Relaxed structures from a DFT study of Se on O's site in PbZrO3 (Pbam)

They can include metastable forms and reference structures, such as a clean host or a free molecule. Learned potentials proposed many of the starting structures, and made any amorphous part.

A periodic cell (O95Pb32SeZr32, charge +6), relaxed in r2SCAN:
160
Lattice="0 11.8259 -8.2202 0 -11.8259 -8.2202 -11.8314 0 -8.2202" pbc="T T T"
Zr -10.299 -1.456 -22.567
O -8.88 0.021 -22.381
O -11.773 0.105 -22.15
O -10.532 -1.852 -20.546
Pb -10.625 1.396 -20.512
O -10.598 4.349 -20.549
O -5.934 -0.039 -18.878
O -11.796 0.074 -18.936
O -11.755 5.93 -18.89
O -11.772 -5.853 -18.815
O -8.882 0.016 -18.73
Zr -10.411 -7.376 -18.471
Zr -7.436 -4.393 -18.468
Zr -10.306 -1.464 -18.516
Zr -7.412 1.442 -18.506
Zr -10.209 4.341 -18.37
O -9.051 -3.069 -18.262
O -6.061 -2.863 -18.161
O -5.723 2.824 -18.245
O -11.646 2.877 -18.18
O -8.68 3.056 -18.201
Pb -10.589 -10.355 -16.498
O -10.243 -6.933 -16.416
O -7.653 -4.782 -16.433
Pb -10.175 -4.314 -16.387
Pb -4.378 -4.291 -16.379
Pb -7.109 -1.502 -16.406
O -10.655 -1.144 -16.448
O -4.688 -1.14 -16.442
O -7.087 1.128 -16.443
O -1.173 1.133 -16.442
Pb -10.591 1.518 -16.382
Pb -4.705 1.553 -16.4
O -10.159 4.887 -16.426
O -7.67 7.02 -16.438
Pb -10.126 7.478 -16.426
Pb -7.514 4.357 -16.347
O -8.661 -8.802 -14.756
O -11.717 -8.828 -14.655
O -3.137 -3.113 -14.663
O -6.052 -2.86 -14.659
O -5.808 2.924 -14.695
O -8.715 3.1 -14.704
O -0.206 -2.775 -14.605
O -11.634 2.812 -14.598
O -9.024 8.773 -14.632
Zr -10.114 -7.553 -14.5
O -9.04 -3.085 -14.54
O -2.861 3.014 -14.513
Zr -4.443 -7.413 -14.372
Zr -7.335 -4.468 -14.425
Zr -10.321 -1.435 -14.397
Zr -4.325 -1.449 -14.385
Zr -7.476 1.478 -14.384
Zr -1.487 1.469 -14.413
Zr -10.404 4.439 -14.367
Zr -4.515 4.488 -14.445
Zr -7.416 7.423 -14.376
O -8.88 0.007 -14.271
O -2.876 -0.039 -14.207
O -2.669 5.687 -14.161
O -5.828 6.024 -14.242
O -5.922 -5.941 -14.132
O -11.78 5.964 -14.083
O -8.914 -5.907 -14.031
O -2.936 -5.912 -13.969
O -5.884 0.026 -14.032
O -8.837 5.907 -13.97
Pb -7.031 -1.448 -12.389
Se -0.068 5.745 -12.406
Pb -4.702 -10.266 -12.288
O -7.194 -9.942 -12.327
O -4.351 -7.772 -12.324
Pb -1.71 -7.312 -12.324
Pb -7.34 -7.181 -12.253
Pb -4.145 -4.475 -12.347
Pb -9.802 -4.104 -12.344
O -7.484 -4.068 -12.324
O -1.582 -4.042 -12.32
O -10.452 -1.809 -12.319
O -4.586 -1.817 -12.321
Pb -1.198 -1.522 -12.336
Pb -4.773 1.407 -12.329
Pb -10.67 1.531 -12.288
O -7.256 1.811 -12.325
O -1.352 1.988 -12.314
O -10.162 4.06 -12.319
O -4.347 4.122 -12.328
Pb -2.175 4.092 -12.276
Pb -7.721 4.487 -12.316
Pb -10.348 7.255 -12.294
Pb -4.718 7.411 -12.265
O -7.144 7.749 -12.324
O -4.683 9.873 -12.332
Pb -7.172 10.391 -12.279
O -8.802 -5.971 -10.656
O -2.932 -5.91 -10.67
O -8.847 5.906 -10.679
O -5.908 0.007 -10.63
O -2.825 5.761 -10.584
O -5.924 -5.949 -10.528
O -2.896 -0.032 -10.427
O -5.861 6.01 -10.413
Zr -1.556 -10.334 -10.275
Zr -4.422 -7.399 -10.259
Zr -4.342 -1.456 -10.263
O -8.952 0.067 -10.346
Zr -7.471 1.46 -10.268
Zr -4.412 10.393 -10.291
Zr -7.35 -4.467 -10.236
Zr -1.458 -4.433 -10.238
Zr -10.323 -1.452 -10.244
Zr -1.491 1.446 -10.222
Zr -4.524 4.502 -10.199
Zr -1.61 7.461 -10.203
O -9.049 -3.097 -10.092
O -11.607 2.78 -10.098
O -2.811 3.064 -10.143
O -3.193 8.686 -10.069
O -2.794 -8.754 -10.032
O -0.198 -2.785 -10.041
O -5.814 2.923 -9.954
O -0.201 8.969 -10.038
O -3.116 -3.087 -9.921
O -6.003 -2.917 -9.915
O -8.699 3.114 -9.938
Pb -7.449 4.341 -8.351
Pb -4.528 -4.253 -8.285
Pb -1.736 4.401 -8.278
O -4.179 -7.049 -8.223
O -1.463 -4.859 -8.179
Pb -7.13 -1.499 -8.235
Pb -1.217 -1.511 -8.228
O -10.674 -1.116 -8.199
O -4.716 -1.081 -8.21
O -7.067 1.115 -8.209
O -1.184 1.119 -8.204
Pb -4.69 1.52 -8.249
O -4.166 4.809 -8.203
O -1.615 6.991 -8.232
Pb -1.23 10.313 -8.215
Pb -1.734 -7.404 -8.067
O -6.034 -2.888 -6.569
O -3.198 -3.082 -6.46
O -0.125 -2.973 -6.404
O -5.711 2.809 -6.423
O -2.766 3.104 -6.417
Zr -1.694 -4.291 -6.251
Zr -1.437 7.395 -6.162
Zr -4.437 -1.404 -6.137
Zr -7.387 1.414 -6.132
Zr -1.552 1.481 -6.143
O -2.989 0.013 -5.948
O -5.962 -0.061 -5.759
O -0.056 -0.073 -5.775
O -1.245 -4.533 -4.138
Pb -1.164 -1.348 -4.061
O -1.327 1.815 -4.107
O -0.04 -0.047 -2.457
O -2.939 -0.033 -2.279

A periodic cell (O95Pb32SeZr32, charge +5, atomic moments summing to 0.8 μB), relaxed in r2SCAN:
160
Lattice="0 11.8259 -8.2202 0 -11.8259 -8.2202 -11.8314 0 -8.2202" pbc="T T T"
Zr -10.295 -1.446 -22.568
O -8.849 -0.007 -22.402
O -11.779 0.058 -22.201
O -10.573 4.384 -20.577
Pb -10.461 -4.547 -20.5
O -10.546 -1.873 -20.55
Pb -10.711 1.439 -20.5
O -11.794 0.032 -18.893
O -5.933 -0.021 -18.892
O -11.754 5.956 -18.912
O -11.76 -5.839 -18.814
O -8.856 -0.003 -18.727
Zr -10.414 -7.368 -18.464
Zr -7.451 -4.397 -18.469
Zr -10.294 -1.459 -18.516
Zr -7.424 1.457 -18.517
Zr -10.235 4.354 -18.4
O -9.062 -3.083 -18.259
O -5.734 2.838 -18.259
O -11.652 2.859 -18.256
O -6.068 -2.842 -18.192
O -8.703 3.063 -18.237
Pb -10.597 -10.342 -16.49
O -7.099 1.138 -16.452
O -10.31 -6.921 -16.405
O -7.583 -4.758 -16.437
Pb -10.276 -4.297 -16.409
Pb -4.367 -4.34 -16.426
Pb -7.112 -1.507 -16.425
O -10.629 -1.126 -16.446
O -4.707 -1.126 -16.448
O -1.174 1.148 -16.448
Pb -10.598 1.526 -16.402
Pb -4.713 1.56 -16.402
O -10.208 4.864 -16.449
O -7.571 7.006 -16.438
Pb -10.232 7.537 -16.439
Pb -7.534 4.369 -16.345
O -8.68 -8.812 -14.769
O -3.12 -3.103 -14.663
O -5.825 2.945 -14.711
O -8.729 3.094 -14.712
O -9.021 8.771 -14.682
O -11.719 -8.851 -14.611
O -6.064 -2.831 -14.645
O -11.63 2.801 -14.58
Zr -10.12 -7.555 -14.5
O -9.032 -3.069 -14.521
O -2.876 2.997 -14.528
Zr -4.447 -7.409 -14.376
Zr -7.339 -4.463 -14.445
Zr -1.454 -4.418 -14.374
Zr -4.338 -1.47 -14.397
Zr -10.317 -1.42 -14.405
Zr -1.51 1.446 -14.416
Zr -7.479 1.489 -14.392
Zr -10.412 4.448 -14.382
Zr -4.516 4.499 -14.421
Zr -7.453 7.423 -14.382
O -8.887 0.025 -14.266
O -5.803 6.062 -14.266
O -2.903 -0.042 -14.225
O -2.696 5.736 -14.228
O -5.877 -5.892 -14.098
O -11.78 5.966 -14.093
O -8.88 -5.915 -14.034
O -5.881 0.049 -14.031
O -8.819 5.877 -14.022
O -2.933 -5.903 -13.943
Se -11.827 -5.95 -12.453
Pb -7.018 -1.459 -12.4
Pb -4.779 1.407 -12.354
Pb -4.702 -10.266 -12.279
O -7.197 -9.938 -12.334
O -4.336 -7.77 -12.328
Pb -1.72 -7.304 -12.32
Pb -7.37 -7.163 -12.255
Pb -4.254 -4.522 -12.338
O -7.422 -4.059 -12.323
Pb -9.759 -4.044 -12.34
O -1.433 -4.028 -12.317
O -10.477 -1.774 -12.317
O -4.603 -1.814 -12.323
Pb -1.208 -1.472 -12.3
Pb -10.674 1.566 -12.302
O -7.248 1.837 -12.328
O -1.337 1.784 -12.313
O -10.163 4.075 -12.322
Pb -2.101 4.062 -12.324
O -4.417 4.176 -12.328
Pb -7.731 4.494 -12.319
Pb -4.746 7.403 -12.281
O -7.144 7.73 -12.333
O -4.67 9.888 -12.338
Pb -7.162 10.405 -12.272
O -8.785 -5.971 -10.651
O -2.925 -5.904 -10.693
O -5.893 -5.916 -10.577
O -5.886 0.041 -10.634
O -8.832 5.881 -10.642
O -2.852 5.811 -10.509
O -2.875 -0.074 -10.403
O -8.94 0.079 -10.355
O -5.853 6.026 -10.395
Zr -1.558 -10.326 -10.273
Zr -4.426 -7.394 -10.258
Zr -4.354 -1.474 -10.255
Zr -7.464 1.471 -10.27
Zr -4.41 10.401 -10.294
Zr -7.355 -4.457 -10.22
Zr -1.486 -4.417 -10.24
Zr -10.318 -1.424 -10.243
Zr -1.524 1.446 -10.224
Zr -4.505 4.512 -10.24
Zr -1.606 7.462 -10.208
O -9.023 -3.065 -10.065
O -11.609 2.784 -10.112
O -2.863 3.016 -10.074
O -3.156 8.732 -10.051
O -2.797 -8.744 -10.043
O -0.163 -2.81 -9.998
O -0.146 8.941 -9.967
O -3.099 -3.081 -9.93
O -6.002 -2.903 -9.918
O -5.848 2.966 -9.907
O -8.712 3.111 -9.928
Pb -7.417 4.336 -8.382
Pb -4.694 1.536 -8.26
Pb -1.77 4.419 -8.298
O -4.196 -7.051 -8.232
O -1.375 -4.864 -8.184
Pb -4.614 -4.263 -8.214
Pb -7.154 -1.486 -8.222
Pb -1.215 -1.486 -8.244
O -10.645 -1.087 -8.204
O -4.722 -1.077 -8.213
O -7.076 1.111 -8.211
O -1.166 1.124 -8.203
O -4.18 4.842 -8.193
O -1.6 6.994 -8.23
Pb -1.212 10.3 -8.218
Pb -1.75 -7.392 -8.056
O -6.027 -2.889 -6.57
O -3.186 -3.058 -6.496
O -0.136 8.987 -6.476
O -0.098 -2.971 -6.435
O -5.733 2.838 -6.438
O -2.775 3.106 -6.431
Zr -1.696 -4.278 -6.272
Zr -1.553 1.49 -6.151
Zr -4.437 -1.392 -6.144
Zr -7.393 1.423 -6.135
O -2.98 0.016 -5.96
O -0.064 -0.072 -5.783
O -5.951 -0.043 -5.76
O -1.234 -4.439 -4.153
Pb -1.158 -1.335 -4.081
O -1.329 1.807 -4.112
O -0.056 -0.052 -2.438
O -2.961 0 -2.282

A periodic cell (O95Pb32SeZr32, charge -4), relaxed in r2SCAN:
160
Lattice="0 11.8259 -8.2202 0 -11.8259 -8.2202 -11.8314 0 -8.2202" pbc="T T T"
O -8.873 -0.004 -22.423
O -10.529 -1.845 -20.53
Pb -10.659 1.413 -20.513
O -10.093 3.965 -20.526
O -5.996 -0.026 -18.758
O -8.941 0.049 -18.627
O -11.812 5.892 -18.625
Zr -10.397 -7.394 -18.475
Zr -10.278 -1.5 -18.465
Zr -7.471 1.464 -18.473
Zr -10.396 4.423 -18.503
Zr -4.418 -1.424 -18.403
O -8.968 -3.051 -18.298
O -11.621 2.801 -18.26
O -5.729 2.792 -18.3
O -11.694 -8.921 -18.244
O -8.659 3.117 -18.213
O -6.093 -2.828 -18.043
Pb -10.069 -4.478 -16.489
Pb -10.159 7.476 -16.461
O -9.914 -7.106 -16.442
O -7.681 -4.803 -16.438
Pb -7.175 -1.551 -16.391
O -10.579 -1.185 -16.439
O -4.747 -1.068 -16.38
O -7.097 1.21 -16.413
O -1.22 1.182 -16.418
Pb -10.644 1.482 -16.359
Pb -4.717 1.578 -16.408
Pb -7.672 4.398 -16.416
O -10.039 4.758 -16.44
O -7.683 6.999 -16.437
O -10.64 10.71 -16.379
O -11.664 2.885 -14.658
O -8.493 -8.788 -14.616
O -9.152 -3.192 -14.588
O -3.16 -3.082 -14.618
O -6.134 -2.815 -14.635
O -8.69 3.1 -14.588
O -9.063 8.742 -14.647
O -11.54 -9.115 -14.548
O -5.704 2.761 -14.539
O -2.741 3.111 -14.488
Zr -10.129 -7.68 -14.409
Zr -4.47 -7.385 -14.384
Zr -7.351 -4.479 -14.376
Zr -10.405 -1.51 -14.36
Zr -7.492 1.438 -14.373
Zr -1.509 1.483 -14.383
Zr -10.416 4.462 -14.375
Zr -4.533 4.486 -14.374
Zr -7.381 7.386 -14.413
Zr -10.295 10.36 -14.362
O -5.884 -5.91 -14.254
Zr -4.385 -1.446 -14.349
O -8.877 -0.033 -14.258
O -2.974 0.027 -14.192
O -6.005 5.874 -14.216
O -11.742 0.147 -14.141
O -3.032 5.88 -14.119
O -2.979 -5.897 -13.981
O -0.048 -0.062 -13.961
O -5.948 -0.012 -13.996
O -8.902 5.923 -13.996
O -8.755 -5.997 -13.895
Pb -10.101 -4.464 -12.399
Pb -7.167 -1.454 -12.377
Pb -4.777 1.536 -12.39
Pb -1.817 4.496 -12.431
Pb -4.755 -10.305 -12.325
O -7.237 -10.064 -12.305
O -4.287 -7.775 -12.333
Pb -1.81 -7.411 -12.269
Pb -4.131 -4.409 -12.329
O -7.442 -4.051 -12.318
O -1.629 -4.103 -12.318
O -4.619 -1.843 -12.331
O -10.228 -1.745 -12.307
Pb -1.156 -1.459 -12.303
Pb -10.698 1.389 -12.333
O -7.271 1.818 -12.326
O -1.289 1.838 -12.312
O -10.218 4.094 -12.32
O -4.362 4.108 -12.315
Pb -7.735 4.392 -12.324
Pb -10.012 7.37 -12.282
Pb -4.453 7.612 -12.347
O -7.627 7.762 -12.339
Pb -7.126 10.437 -12.286
Pb -7.624 -7.343 -12.234
O -4.807 10.029 -12.203
O -8.851 -5.928 -10.664
O -3.004 -5.912 -10.652
O -5.946 -0.032 -10.719
O -0.036 -0.042 -10.619
O -2.964 5.936 -10.584
O -8.9 5.961 -10.644
O -5.938 -5.929 -10.44
O -2.969 0.021 -10.4
O -11.633 0.196 -10.381
Zr -1.556 -10.346 -10.255
Zr -4.498 -7.403 -10.275
O -0.017 -5.928 -10.345
Zr -7.376 -4.423 -10.282
Zr -10.336 -1.498 -10.307
Zr -4.415 -1.42 -10.283
O -8.818 -0.042 -10.283
Zr -7.406 1.443 -10.256
Zr -1.531 1.498 -10.29
Zr -4.471 4.435 -10.286
Zr -7.241 7.378 -10.334
Zr -1.432 7.377 -10.3
O -2.773 -8.729 -10.16
Zr -1.438 -4.455 -10.244
O -3.192 -3.092 -10.153
O -6.139 5.638 -10.166
O -5.687 2.767 -10.061
O -8.637 3.107 -10.104
O -0.176 -2.858 -10.007
O -2.785 3.087 -10.008
O -3.085 8.826 -10.028
O -9.008 -3.063 -9.93
O -6.063 -2.856 -9.947
O -0.045 8.894 -9.797
Pb -4.32 -4.382 -8.483
Pb -10.61 1.362 -8.437
Pb -7.476 4.457 -8.389
O -1.934 -4.803 -8.274
Pb -1.27 -1.475 -8.287
O -4.817 -0.986 -8.252
O -4.222 -7.223 -8.225
Pb -7.108 -1.503 -8.188
O -7.035 1.117 -8.206
O -1.199 1.22 -8.226
Pb -4.577 1.433 -8.174
Pb -1.712 4.409 -8.234
O -4.122 4.768 -8.199
O -1.797 7.055 -8.189
Pb -4.15 7.423 -8.23
Pb -1.193 10.237 -8.195
Pb -1.735 -7.237 -8.101
O -3.189 -2.801 -7.24
O -6.03 -2.906 -6.371
O -2.693 3.185 -6.362
O -0.182 8.976 -6.419
O -0.376 -2.601 -6.327
O -5.604 2.715 -6.291
Zr -7.359 1.384 -6.156
Zr -1.538 1.498 -6.161
Se -0.016 -5.75 -6.069
Zr -2.045 -4.032 -6.06
Zr -4.31 -1.552 -6.07
O -3.087 0.188 -6.129
Zr -1.436 7.362 -6.134
O -0.025 5.902 -6.04
O -5.929 -0.095 -5.754
Pb -1.6 -1.606 -4.276
O -1.283 1.797 -4.099
O -1.39 -3.985 -4.027
O -3.024 0.055 -2.165

A periodic cell (O95Pb32SeZr32, charge -3, atomic moments summing to 0.6 μB), relaxed in r2SCAN:
160
Lattice="0 11.8259 -8.2202 0 -11.8259 -8.2202 -11.8314 0 -8.2202" pbc="T T T"
O -8.878 -0.008 -22.421
O -10.532 -1.849 -20.527
Pb -10.65 1.384 -20.524
O -10.059 3.934 -20.525
O -5.959 -0.004 -18.775
O -8.913 0.014 -18.63
O -11.781 5.885 -18.623
Zr -10.387 -7.403 -18.476
Zr -10.284 -1.507 -18.459
Zr -7.467 1.451 -18.476
Zr -10.374 4.407 -18.5
Zr -4.413 -1.438 -18.414
O -8.998 -3.079 -18.301
O -5.732 2.796 -18.275
O -11.675 -8.95 -18.24
O -11.619 2.8 -18.239
O -8.662 3.086 -18.19
O -6.106 -2.824 -18.124
Pb -10.128 7.444 -16.451
O -9.911 -7.105 -16.445
O -7.704 -4.782 -16.426
Pb -10.112 -4.486 -16.442
Pb -7.164 -1.557 -16.386
O -10.573 -1.187 -16.432
O -4.741 -1.109 -16.392
O -7.092 1.166 -16.411
O -1.217 1.176 -16.415
Pb -10.636 1.49 -16.379
Pb -4.721 1.56 -16.406
Pb -7.651 4.396 -16.413
O -10.027 4.758 -16.433
O -7.691 7.009 -16.428
O -10.637 10.689 -16.382
O -8.493 -8.819 -14.708
O -11.509 -9.148 -14.562
O -3.164 -3.107 -14.582
O -6.145 -2.813 -14.623
O -5.688 2.761 -14.554
O -11.653 2.861 -14.648
O -8.674 3.092 -14.593
O -9.059 8.72 -14.604
O -9.171 -3.213 -14.55
O -2.696 3.15 -14.485
Zr -10.103 -7.697 -14.399
Zr -4.464 -7.407 -14.376
Zr -7.348 -4.494 -14.366
Zr -10.395 -1.504 -14.36
Zr -4.376 -1.466 -14.354
Zr -7.482 1.43 -14.368
Zr -1.505 1.473 -14.376
Zr -10.405 4.445 -14.37
Zr -4.511 4.487 -14.368
Zr -7.354 7.369 -14.396
Zr -10.289 10.346 -14.358
O -5.847 -5.89 -14.266
O -11.825 5.907 -14.256
O -8.866 -0.056 -14.232
O -2.981 0.03 -14.199
O -6.025 5.827 -14.245
O -11.758 0.106 -14.088
O -2.951 -5.92 -13.986
O -0.045 -0.067 -13.963
O -5.939 -0.021 -14.001
O -8.888 5.915 -13.98
O -3.083 5.965 -14.03
O -8.729 -6.035 -13.914
Pb -10.117 -4.449 -12.394
Pb -7.123 -1.475 -12.382
Pb -4.767 1.516 -12.393
Pb -1.809 4.475 -12.418
Pb -4.753 -10.357 -12.301
O -7.241 -10.057 -12.311
O -4.289 -7.781 -12.33
Pb -1.796 -7.413 -12.266
Pb -4.126 -4.43 -12.349
O -7.431 -4.082 -12.314
O -1.598 -4.114 -12.316
O -4.626 -1.851 -12.331
O -10.38 -1.81 -12.303
Pb -1.15 -1.489 -12.308
Pb -10.696 1.392 -12.315
O -7.25 1.819 -12.327
O -1.284 1.84 -12.31
O -10.209 4.077 -12.318
O -4.354 4.084 -12.31
Pb -7.719 4.403 -12.331
Pb -10.01 7.365 -12.303
Pb -4.325 7.632 -12.296
O -7.546 7.75 -12.324
Pb -7.119 10.393 -12.27
Pb -7.602 -7.342 -12.218
O -4.789 10.065 -12.233
O -2.989 -5.924 -10.656
O -5.932 -0.033 -10.717
O -8.887 5.937 -10.653
O -8.823 -5.959 -10.65
O -0.026 -0.043 -10.609
O -2.948 5.928 -10.582
O -5.917 -5.931 -10.423
O -2.964 0.016 -10.404
O -11.675 0.144 -10.416
Zr -1.547 -10.362 -10.253
Zr -4.486 -7.414 -10.27
O -0.016 -5.948 -10.344
Zr -7.367 -4.439 -10.28
Zr -10.323 -1.505 -10.297
Zr -4.404 -1.433 -10.281
O -8.824 -0.052 -10.333
Zr -7.41 1.428 -10.264
Zr -1.525 1.488 -10.288
Zr -4.469 4.439 -10.286
Zr -7.3 7.373 -10.286
Zr -1.399 7.355 -10.303
Zr -1.434 -4.463 -10.246
O -3.18 -3.102 -10.151
O -6.074 5.717 -10.194
O -3.089 8.804 -10.156
O -2.763 -8.733 -10.147
O -8.636 3.087 -10.085
O -9.013 -3.087 -9.957
O -6.062 -2.861 -9.953
O -0.177 -2.865 -10.004
O -5.691 2.778 -10.025
O -2.784 3.077 -9.988
O -0.072 8.913 -9.831
Pb -4.312 -4.399 -8.484
Pb -10.612 1.369 -8.397
Pb -7.489 4.419 -8.378
O -1.921 -4.828 -8.265
Pb -1.274 -1.468 -8.299
O -4.813 -1.008 -8.251
Pb -1.704 -7.288 -8.164
O -4.175 -7.2 -8.215
Pb -7.107 -1.522 -8.203
O -7.038 1.086 -8.219
O -1.191 1.206 -8.216
Pb -4.607 1.45 -8.204
Pb -1.713 4.377 -8.231
O -4.107 4.792 -8.197
O -1.793 7.088 -8.199
Pb -4.142 7.365 -8.226
Pb -1.178 10.225 -8.195
O -3.165 -2.811 -7.228
O -6.016 -2.91 -6.394
O -0.379 -2.627 -6.369
O -2.71 3.143 -6.381
O -0.184 8.979 -6.407
O -5.629 2.734 -6.336
Zr -7.355 1.367 -6.156
Zr -1.53 1.474 -6.151
Se -0.021 -5.818 -6.059
Zr -1.98 -4.051 -6.101
Zr -4.331 -1.553 -6.106
O -3.027 0.095 -6.063
Zr -1.425 7.349 -6.135
O -5.915 -0.091 -5.781
Pb -1.578 -1.627 -4.219
O -1.284 1.801 -4.094
O -1.334 -4.02 -4.043
O -3.01 0.039 -2.193

A periodic cell (O47Pb16SeZr16, charge +2), relaxed in r2SCAN with forces of up to 0.18 eV/Å left:
80
Lattice="-5.9157 0 8.2202 5.9157 0 8.2202 0 11.8259 0" pbc="T T T"
O -0.351 9.14 1.879
O -0.111 4.156 2.056
O 0.249 0.297 2.179
Se 0.173 5.938 2.604
Pb 1.289 1.346 4.117
O -1.222 1.782 4.057
O 1.885 3.88 4.106
Pb -1.878 4.293 4.059
O -1.823 7.894 4.089
O 1.366 10.153 4.095
Pb -1.153 10.251 4.22
Pb 1.905 7.663 4.304
O 0.055 0.048 5.85
O -2.962 5.92 5.84
O 2.941 5.947 5.825
Zr 1.49 4.41 6.048
O -2.954 11.811 6.003
Zr -1.511 1.43 6.129
Zr -1.473 7.398 6.093
Zr -4.375 10.304 6.09
O 2.948 0.036 6.174
Zr 4.374 1.477 6.204
Zr -4.451 4.417 6.235
O -0.055 5.846 6.153
O -0.158 8.993 6.182
Zr 1.519 10.4 6.245
O -2.764 3.064 6.29
O 2.801 8.774 6.261
O 0.138 2.877 6.45
O 3.138 3.098 6.424
O -3.105 8.757 6.438
Pb -1.424 4.509 7.861
Pb -4.642 1.263 8.13
Pb 1.545 7.221 8.108
Pb 4.742 10.317 8.086
O -1.185 1.06 8.197
Pb 1.181 1.571 8.175
O -4.035 4.727 8.233
O 1.727 4.741 8.189
O -1.721 7.124 8.194
O 4.09 7.146 8.216
Pb -4.192 7.379 8.17
Pb -1.362 10.328 8.225
O -4.685 10.627 8.205
O 1.088 10.658 8.233
O 4.768 1.465 8.294
Pb 4.159 4.347 8.318
O -3.207 2.408 9.985
O -0.036 2.967 9.967
O 2.439 8.625 9.988
O 3.054 2.998 10.117
O -3.286 8.551 10.122
Zr -3.896 4.229 10.235
Zr -1.418 7.356 10.245
Zr 4.137 7.629 10.216
O -0.399 9.178 10.151
Zr 4.288 1.322 10.304
Zr -1.47 1.383 10.268
Zr 1.392 4.437 10.256
O 0.262 6.174 10.268
Zr -4.389 10.314 10.257
Zr 1.424 10.378 10.27
O -2.687 11.469 10.337
O 3.062 11.638 10.37
O -2.454 5.556 10.568
O 3.027 5.85 10.582
O 0.113 0.104 10.691
Pb -1.254 10.287 12.206
O -1.37 1.796 12.339
O 1.499 4.203 12.315
Pb 1.647 7.248 12.329
O -1.607 7.721 12.332
O 1.3 9.96 12.321
Pb 1.12 1.528 12.499
Pb -1.54 4.401 12.62
O 0.037 0.043 14.192
O 0.009 5.906 14.313
Zr -1.398 7.368 14.436
O 0.168 2.851 14.463
O -0.141 8.97 14.67

A periodic cell (O47Pb16SeZr16, charge +4), relaxed in r2SCAN:
80
Lattice="-5.9157 0 8.2202 5.9157 0 8.2202 0 11.8259 0" pbc="T T T"
O 0.144 2.886 1.78
O -0.069 8.85 1.779
Zr -1.518 1.44 2.127
Zr 1.506 10.452 2.161
O -0.064 11.748 2.348
Pb 1.721 7.45 3.987
O 1.253 4.214 4.143
Pb -1.802 4.348 4.132
O -1.4 7.685 4.131
O -1.269 1.825 4.153
O 1.35 9.928 4.162
Pb -1.218 10.485 4.187
Pb 1.191 1.584 4.374
O -3.082 6.015 5.805
O -0.066 11.731 5.837
O 2.909 5.947 5.86
O -2.946 0.043 5.964
O 2.892 0.045 5.984
Zr 4.374 1.437 6.133
Zr -1.465 7.378 6.147
Zr -1.549 1.516 6.219
O 3.107 3.092 6.217
Zr 1.397 4.501 6.177
Zr 1.545 10.369 6.208
O -2.725 3.199 6.318
O -0.18 5.792 6.34
O 0.259 2.721 6.354
O -3.05 8.818 6.433
O -0.021 8.824 6.595
O 2.916 8.82 6.606
Pb -1.619 4.54 8.135
Pb 4.768 10.252 8.144
O -1.183 1.199 8.245
O 4.572 1.41 8.245
Pb -4.798 1.653 8.195
Pb 1.41 7.598 8.175
Pb -4.125 8.084 8.213
O -4.514 10.385 8.25
O 1.22 10.732 8.24
Pb 1.235 1.569 8.253
Pb 4.024 3.966 8.252
O 1.679 4.499 8.258
O -4.018 4.584 8.274
O -1.913 7.039 8.261
O 4.548 6.996 8.275
Pb -1.169 10.377 8.263
Se -5.699 5.944 8.459
O -0.072 8.838 9.914
O 2.839 8.843 9.906
O -3.158 8.716 10.103
O 0.256 2.734 10.21
O -2.79 2.971 10.233
O 3.115 3.062 10.234
Zr -1.488 1.423 10.303
Zr 1.427 4.484 10.296
Zr -1.465 7.353 10.285
Zr 4.254 7.582 10.345
Zr 1.519 10.414 10.309
Zr -4.252 4.236 10.388
O 2.924 0.033 10.535
O -0.053 5.88 10.526
O -2.875 11.736 10.536
O 2.983 5.919 10.587
O -0.078 11.682 10.551
O -2.997 5.89 10.735
Pb 1.255 1.651 12.208
O -1.718 7.885 12.321
O 1.275 9.985 12.341
Pb -1.28 10.483 12.287
O -1.189 1.655 12.362
O 1.637 4.062 12.363
Pb 1.498 7.29 12.441
Pb -1.61 4.507 12.488
O -0.086 5.909 13.754
Zr -1.51 7.428 14.312
Zr 1.537 10.473 14.301
Zr 1.42 4.507 14.381
O -0.101 11.694 14.369
O 0.166 2.88 14.635
O 0.011 8.785 14.736
